hexagonal LiBaAs (P6̄m2, hexagonal), biaxial ε∥ = -2.4%, (0001) plane / r2SCAN meta-GGA (remark: without LO-TO splitting) / top zone-centre optical mode 360 1/cm
orthorhombic MgAg₂SiS₄ (Pmn2₁, orthorhombic) / PET-OMat-S (machine-learned potential) (remark: without LO-TO splitting) / top zone-centre optical mode 507 1/cm
orthorhombic FeCoPtMn (Pmmm, orthorhombic) / SevenNet-0 (machine-learned potential) (remark: not the ground state; without LO-TO splitting) / top zone-centre optical mode 227 1/cm
tetragonal ordered Sn₀.₂₅Si₀.₂₅Ge₀.₅ (P4̄m2, tetragonal), ε = +3.6% along [001], all other strain components zero / r2SCAN meta-GGA (remark: without LO-TO splitting) / top zone-centre optical mode 365 1/cm
cubic titanium(IV) carbide / DFT (PBE) (remark: doubtful; without LO-TO splitting) / top zone-centre optical mode 510 1/cm
cubic perovskite BaMoO₃ / r2SCAN meta-GGA (remark: without LO-TO splitting) / top zone-centre optical mode 536 1/cm
MgZnO2 (R-3m), +3% uniaxial strain along [11-20] / DFT (PBEsol) (remark: without LO-TO splitting) / top zone-centre optical mode 605 1/cm
tetragonal Li₂ZnOSe (P4/mmm, tetragonal), uniaxial strain ε = -1.2% along [100] / MACE-MPA-0 (machine-learned potential) (remark: without LO-TO splitting) / top zone-centre optical mode 532 1/cm
hexagonal LiMg (P6̄m2, hexagonal), +1.5% biaxial strain in (101̄0), no Poisson relaxation / DFT (PBE) (remark: without LO-TO splitting) / top zone-centre optical mode 292 1/cm
tetragonal Ru₂PtCuAl₂ (P4/mmm, tetragonal) / SevenNet-0 (machine-learned potential) (remark: without LO-TO splitting) / top zone-centre optical mode 370 1/cm
trigonal Sn₃STe₂ (P3̄m1, trigonal), ε = +2% along [0001], all other strain components zero / DFT (PBEsol) (remark: without LO-TO splitting) / top zone-centre optical mode 174 1/cm
cubic Li₂CuAs (Fm3̄m, cubic) / PW91 (remark: without LO-TO splitting) / top zone-centre optical mode 371 1/cm
cubic MnLi (Pm3̄m, cubic) / DFT (PBEsol) (remark: not the ground state; without LO-TO splitting) / top zone-centre optical mode 411 1/cm
hexagonal NdFeAgSi₃ (P6̄m2, hexagonal) / PET-OMat-S (machine-learned potential) (remark: without LO-TO splitting) / top zone-centre optical mode 407 1/cm
tetragonal erbium orthotantalate (I4̄m2, tetragonal) / MACE-MPA-0 (machine-learned potential) (remark: without LO-TO splitting) / top zone-centre optical mode 683 1/cm
monoclinic ordered AlTa₀.₅Nb₀.₅O₄ (Cm, monoclinic) / MACE-MPA-0 (machine-learned potential) (remark: without LO-TO splitting) / top zone-centre optical mode 888 1/cm
TaNb3N4 (Pmm2) / DFT (PBE) (remark: without LO-TO splitting) / top zone-centre optical mode 588 1/cm
hexagonal B₆N₅P (P6̄m2, hexagonal) / MACE-MPA-0+D3(BJ) (machine-learned potential) (remark: without LO-TO splitting) / top zone-centre optical mode 1707 1/cm
trigonal ordered In₀.₅Ga₀.₅P₀.₅Sb₀.₅ (P3m1, trigonal), at the lattice parameters of InAlPSb / DFT (PBE) (remark: without LO-TO splitting) / top zone-centre optical mode 312 1/cm
trigonal In₆PAs₄Sb (P3m1, trigonal) / GFN1-xTB (tight binding) (remark: without LO-TO splitting) / top zone-centre optical mode 334 1/cm
tetragonal Sr₂ZrNbO₆ (P4/mmm, tetragonal) / SevenNet-l3i5 (machine-learned potential) (remark: without LO-TO splitting) / top zone-centre optical mode 662 1/cm
hexagonal tin antimonide (P6/mmm, hexagonal), 6 GPa / DFT-LDA (remark: without LO-TO splitting) / top zone-centre optical mode 164 1/cm
monoclinic CuGaSSe (Cc, monoclinic), biaxial ε∥ = +1.5%, (001) plane / PET-OMat-S (machine-learned potential) (remark: without LO-TO splitting) / top zone-centre optical mode 313 1/cm
trigonal YScAl₂O₆ (P3̄m1, trigonal), at the lattice parameters of YLuAl₂O₆ / r2SCAN meta-GGA (remark: without LO-TO splitting) / top zone-centre optical mode 821 1/cm
hexagonal InSn (P6₃/mmc, hexagonal) / r2SCAN meta-GGA (remark: without LO-TO splitting) / top zone-centre optical mode 123 1/cm
hexagonal WSiC₂ (P6₃mc, hexagonal), biaxial ε∥ = +3%, (0001) plane / r2SCAN meta-GGA (remark: without LO-TO splitting) / top zone-centre optical mode 725 1/cm
TaNbRu5Co (Pmm2) / PET-OMat-S (machine-learned potential) (remark: without LO-TO splitting) / top zone-centre optical mode 209 1/cm
CuAu-ordered Ga2AsSb (P-4m2) / DFT (PBEsol) (remark: without LO-TO splitting) / top zone-centre optical mode 236 1/cm
In2SbCl (Pmn21), -2% uniaxial strain along [010] / DFT (PBEsol) (remark: without LO-TO splitting) / top zone-centre optical mode 217 1/cm
C (Fd-3m) / PET-OMAD-S (machine-learned potential) (remark: without LO-TO splitting) / top zone-centre optical mode 1271 1/cm [measured: highest zone-centre phonon = 1332 cm⁻¹ (diamond, single crystal, T2g, Raman)]
zinc-blende ZnS (F4̄3m, cubic), uniaxial strain ε = -1.6% along [001] / PET-OMAD-S (machine-learned potential) (remark: without LO-TO splitting) / top zone-centre optical mode 281 1/cm [measured: unstrained ZnS (F-43m): highest zone-centre phonon = 277.5 cm⁻¹ (16 K, Raman scattering)]
cubic Li₃PbGaTe₄ (P4̄3m, cubic) / PET-OMAD-S (machine-learned potential) (remark: without LO-TO splitting) / top zone-centre optical mode 318 1/cm